Computed values

Compound, Space group, System, lab value, Theory, Remark, Result
InAl2As3, Imm2, "-3.6% biaxial strain in the (001) plane, other dimensions held", -, DFT (LDA), -, calculated smallest direct gap 1.307 eV
ordered Hg0.2Zn0.8Te, #160, -, -, DD-r²SCANH, -, calculated smallest direct gap 1.430 eV
half-Heusler IrTiAs, #216, -1% biaxial strain parallel to (001), -, PBE0, -, calculated smallest direct gap 2.278 eV
Li2PdH4, I4/mmm, -, -, DFT-HSE06, -, calculated smallest direct gap 3.345 eV
Na5PS, P4/mmm, -, -, DFT-HSE06, -, calculated smallest direct gap 1.503 eV
YFI2, #194, +1.5% biaxial strain parallel to (11-20), -, DD-RSH-CAM, -, calculated smallest direct gap 4.503 eV
SnCdPbS3, #156, +1.5% biaxial strain parallel to (0001), -, DFT-HSE06, -, "calculated smallest direct gap 0.906 eV; energy relative to the unstrained cell 3.210 meV/atom; mean in-plane stress, positive in tension 1.433 GPa"
ordered KSe0.5S0.5, #186, "+4.5% equibiaxial strain in (0001), other strain components zero", -, DFT-PBEsol, -, calculated smallest direct gap 1.214 eV
AlB2As3, #156, -, -, DFT-r2SCAN, -, calculated smallest direct gap 1.123 eV
PNO2F6, #65, under 1.5 GPa, -, HSE06+D3, -, calculated smallest direct gap 5.517 eV
LiLaSrSSe2, #63, -, -, DFT-PBEsol, -, calculated smallest direct gap 1.879 eV
Cd2ZnC3N6, #12, under 16 GPa, -, DFT-HSE06, -, calculated smallest direct gap 4.044 eV
alpha-tin selenide, -, -0.8% uniaxial strain parallel to [100], unstrained SnSe (Pnma): smallest direct gap = 1.3 eV, DFT (LDA), -, calculated smallest direct gap 0.823 eV
ordered AlP0.2Sb0.8, #82, -1.2% biaxial strain parallel to (001), -, EV93, -, calculated smallest direct gap 1.808 eV
Al4Ga2AsSb5, #156, -, -, LDA (VWN), doubtful: the gap is so narrow that the bands may be crossed or inverted, calculated smallest direct gap 0.122 eV
CuAu-ordered copper aluminum diselenide, #115, -, CuAlSe2 (I-42d): band gap = 2.67 eV (direct), r²SCAN+D3(BJ), -, calculated smallest direct gap 1.580 eV
K4H2ClBr, P2/m, -, -, evGW0@r²SCAN, -, calculated smallest direct gap 6.838 eV
ZnBa2F6, #164, "+1.5% [0001] uniaxial strain, lateral dimensions fixed", -, HISS, -, calculated smallest direct gap 9.372 eV
HgPb3S2Te2, #156, -, -, DFT-HSE06, -, calculated smallest direct gap 1.373 eV; hole mass (harmonic mean over directions) 0.952 m_e
LaN, F-43m, -, -, DFT-HSE06, -, calculated smallest direct gap 3.215 eV
SnGeSiO6, #149, -, -, DFT-HSE06, -, calculated smallest direct gap 4.369 eV
GaLiBe2Se4, #121, -, -, DFT (LDA), -, calculated smallest direct gap 2.545 eV
r-boron nitride, #160, -1% uniaxial strain parallel to [11-20], "BN (hexagonal (layered), P63/mmc): smallest direct gap = 6.42 eV (film, 300 K, photocurrent excitation spectroscopy)", OFR2, -, calculated smallest direct gap 4.828 eV
ordered Si0.25Ge0.75O2, #81, -, -, r²SCAN50, -, calculated smallest direct gap 10.13 eV
GaLiSeS, #24, -1.5% biaxial strain parallel to (001), -, GW (G₀W₀@HSE06), -, calculated smallest direct gap 4.522 eV
Ti3Sr4O10, #139, +0.5% biaxial strain parallel to (001), -, DFT-HSE06, -, calculated smallest direct gap 3.657 eV
Mg2SrPAs, #156, cell parameters taken from CaMg2PAs, -, M08-HX, -, calculated smallest direct gap 4.973 eV
KLiTlSb, R3m, on the lattice of RbLiTlSb, -, r²SCAN-L, -, calculated smallest direct gap 1.080 eV
BiZn3Sr3As2H3, #146, under 2.5 GPa, -, rev-vdW-DF2, -, calculated smallest direct gap 0.993 eV
YGaN2, P-4m2, -, -, DFT-PBEsol, -, calculated smallest direct gap 1.755 eV
Ca4SSe3, P4/mmm, on the lattice of Sr4SSe3, -, DFT-HSE06, -, calculated smallest direct gap 3.421 eV
Al2CO (aluminum monoxycarbide), #166, +0.75% biaxial strain parallel to (10-10), -, GW (G₀W₀@r²SCAN), -, calculated smallest direct gap 2.062 eV